crystal & symmetry & case & method & remark & result & measured \\
\hline
In2SeS & P63mc, #186 & - & PET-MAD-S 1.6+D3(BJ) (machine-learned potential) & - & lowest q = 0 optical phonon frequency ν_opt (minus sign if imaginary) 19.85 cm⁻¹ & - \\
B2 RuHf & Pm-3m, #221 & - & optB88-vdW & - & volume 17.1 Å^3/atom & volume = 16.90 Å³/atom (diffraction) \\
SnGe3Se2Te2 & Pm, #6 & ε_biax = -3% in the (001) plane & r2SCAN & - & theoretical E_gap 0.00 eV & - \\
HfTi3O8 & Cm & +2.4% biaxial strain in the (001) plane & GFN1-xTB (tight binding) & - & CBM effective mass 2.48 m₀ & - \\
Hf3PtSi4 & Pm & - & vdW-DF & - & theoretical E_gap 0.00 eV & - \\
In4TeSe2S & - & 2D sheet & r2SCAN & doubtful & CBM depth below vacuum 4.00 eV & - \\
chalcopyrite magnesium silicon nitride & I-42d, #122 & - & revPBE+D3 & - & volume 10.7 Å^3/atom & - \\
AlGa2P2As & P3m1, #156 & ε_[1-100] = -2%, uniaxial & GW (G0W0@PBE) & - & theoretical minimum direct energy gap 2.317 eV & - \\
PbSe & P63/mmc & - & rev-vdW-DF2 & - & volume 29.7 Å^3/atom & PbSe (Fm-3m): volume = 28.71 Å³/atom (diffraction) \\
Ge3Si3N8 & Imm2 & +1% biaxial strain in the (001) plane & PBE & - & maximum first-shell Ge–neighbour separation r_max 2.010 Å; ε⊥ (normal to the (001) plane) -0.760 % & - \\
InSc2N3 & Immm, #71 & - & PBEsol & doubtful & harmonic mean of the directional hole effective masses 0.579 m₀ & - \\
lead selenite (PbSeO3) & - & 2D sheet, in-plane strain: +1.5%, biaxial & PBEsol & - & valence band maximum below the vacuum level 5.99 eV & - \\